Al2PAs (R3m); DFT-LDA; electron effective mass: 0.31 m0
La$_3$PrO$_4$Cl$_4$ (I4mm, #107); MACE-MPA-0 (machine-learned potential); C$_{44}$: 22.32 GPa; Voigt-Reuss-Hill Poisson ratio ν$_{VRH}$: 0.312; longitudinal wave velocity of the polycrystalline aggregate: 4.515 km/s; transverse wave speed c$_T$ in a polycrystalline solid: 2.359 km/s; Debye characteristic temperature from elastic data: 292.2 K
ZrGeSi$_4$N$_8$ (R3m, #160), under biaxial strain of -1% in the (11$\bar{2}$0) plane; SevenNet-l3i5+D3(BJ) (machine-learned potential); E$_{strained}$ − E$_{unstrained}$: 3.014 meV per atom; ⟨σ$_∥$⟩ (tension positive): -5.172 GPa
Sc$_3$InN$_4$ (Pm$\bar{3}$m, #221); RPBE; frequency of the lowest Γ-point optical mode (negative values denote imaginary frequencies): 153.9 cm-1
Li$_5$Ta$_4$O$_8$ (F$\bar{4}$3m, #216); DFT (PBE) (remark: doubtful: the cells may differ in a second way, such as a distortion that only some of them made, so their differences needn't come from the stated change); average distance from each atom to its closest neighbor: 1.972 Å; lattice parameter a: 8.658 Å; mean bond length between the Ta site and its 6 nearest neighbours: 2.202 Å
Pb$_2$AlNbO$_6$ (P4/mmm, #123); DFT (PBE); volume per atom: 12.5 Å^3/atom
AlB2-type VB$_2$; BLYP; density of states N(E) averaged over approximately E$_F$ ± 0.2 eV: 0.456 states/eV per atom; mean Fermi speed: 4.436 10⁵ m/s
YScAlN$_3$ (P3m1, #156); DFT (PBEsol); formation enthalpy: -1.63 eV atom⁻¹
HgBe3S4 (Cm); DFT (PBE); electron effective mass: 0.27 m0
In$_2$PAs (P3m1, #156); r2SCAN meta-GGA; calculated smallest direct gap: 0.409 eV
GaSb-I, under biaxial strain of +1.5% in the (110) plane; DFT (PBE); frequency of the lowest Γ-point optical mode (negative values denote imaginary frequencies): 202.8 cm-1
PbI$_2$, 2D slab; DFT (PBE) (remark: without LO-TO splitting); maximum zone-center phonon frequency (no LO-TO splitting): 115 cm-1
NbWTe4, two-dimensional crystal; r2SCAN meta-GGA; calculated E$_{gap}$: 0.00 eV
Mg5CuO6 (Cmmm); MACE-MPA-0 (machine-learned potential); incompressibility: 157 GPa
ScAlN$_2$ (P3m1, #156); DFT (PBEsol); calculated E$_{gap}$: 3.10 eV
Fe$_3$TlSe$_3$ (P6$_3$/m, #176), lattice parameters set to Fe$_3$TlTe$_3$ values; PW91; density of states N(E) averaged over approximately E$_F$ ± 0.4 eV: 0.596 states/eV per atom; electron spin polarization in an energy window around E$_F$: 36.43 %; largest single-site spin moment (m$_{max}$): 2.037 Bohr magnetons
CoNi$_3$Si$_8$ (Pmmm, #47), under biaxial strain of -1.5% in the (001) plane; r2SCAN meta-GGA; volume per atom: 12.5 Å^3/atom
W$_2$Mo$_2$GeSi$_7$ (P4mm, #99), under biaxial strain of -1.2% in the (001) plane; WC; density of states N(E) averaged over approximately E$_F$ ± 0.4 eV: 0.136 states/eV per atom
KCaCO$_3$F (P$\bar{6}$m2, #187), under biaxial strain of +2% in the (0001) plane; vdW-DF-cx; electron effective mass: 0.61 m0
Bi$_2$Ga$_2$AlN$_5$ (I$\bar{4}$m2, #119); PET-OMAD-S (machine-learned potential); frequency of the lowest Γ-point optical mode (negative values denote imaginary frequencies): -114.7 cm-1
GaAl$_2$InO$_6$ (Cm, #8), (001)-plane biaxial strain: +2%, cell clamped out of plane; HSE06@PBE; calculated E$_{gap}$: 3.57 eV
Si$_7$C (C2/m, #12); DFT (PBEsol); calculated E$_{gap}$: 0.00 eV
Li4MoRu3P4 (Amm2); MACE-MPA-0 (machine-learned potential); incompressibility: 67 GPa
CuAlO$_2$ (P3m1, #156); DFT (PBE); lattice parameter a: 3.077 Å; lattice constant c: 5.582 Å; crystallographic density D$_x$: 4.445 g/cm³; average distance from each atom to its closest neighbor: 1.838 Å; smallest separation between any copper atom and another atom: 2.059 Å; vs experiment: CuAlO2 (rhombohedral, R-3m): density 5.104 g/cm³ (X-ray)
LiAgO (F$\bar{4}$3m, #216); DFT-LDA; formation enthalpy: -0.79 eV atom⁻¹
Mn2FeNi (P4/mmm), +1% biaxial strain in the (100) plane; WC (remark: doubtful); density of states N(E) averaged over approximately E$_F$ ± 0.2 eV: 1.407 states/eV per atom; mean Fermi speed: 2.599 10⁵ m/s
LiCrS2 (P-3m1); DFT-LDA; largest single-site spin moment (m$_{max}$): 2.627 Bohr magnetons; vs experiment: ordered moment 2.26 μB (powder, for Cr, neutron diffraction)
YFeSi (P4/nmm); DFT (PBEsol); formation enthalpy: -0.72 eV atom⁻¹
MnTe (P63/mmc); optB88-vdW (remark: doubtful: it relaxed to a cell whose proportions differ from the given one's by over 8%); calculated E$_{gap}$: 0.00 eV; vs experiment: MnTe (hexagonal, P63/mmc): optical gap 1.25 eV (300 K, optical absorption and reflection)
MoTiTe$_4$ (P4/mmm, #123), under biaxial strain of -1.5% in the (001) plane; WC; density of states N(E) averaged over approximately E$_F$ ± 0.2 eV: 1.155 states/eV per atom; electron spin polarization in an energy window around E$_F$: -0.86 %; largest single-site spin moment (m$_{max}$): 1.150 Bohr magnetons
InAlN2 (P3m1), +1.6% biaxial strain in the (0001) plane, other dimensions held; DFT (PBEsol); frequency of the lowest Γ-point optical mode (negative values denote imaginary frequencies): 147.3 cm-1
BaB$_6$ (Pm$\bar{3}$m, #221); DFT (PBEsol) (remark: without LO-TO splitting); maximum zone-center phonon frequency (no LO-TO splitting): 1145 cm-1